DFT results

According to DFT (PBEsol), BiScO₃ (space group P4mm) (16 GPa) (remark: without LO-TO splitting) has an ω_max(Γ) of 736 1/cm. At the PET-OMAD-S (machine-learned potential) level, AuIn3As2Se2 (space group P-4m2) (remark: without LO-TO splitting) shows an ω_max(Γ) of 215 1/cm. At the DFT (PBEsol) level, PbMgFeH6 (space group F-43m) (remark: without LO-TO splitting) shows an ω_max(Γ) of 1698 1/cm. According to DFT (r2SCAN), α-Sn (remark: without LO-TO splitting) has an ω_max(Γ) of 189 1/cm. In experiments on Sn (alpha-Sn, diamond structure, Fd-3m), the highest zone-centre phonon is 197 cm⁻¹ (film, Raman spectroscopy).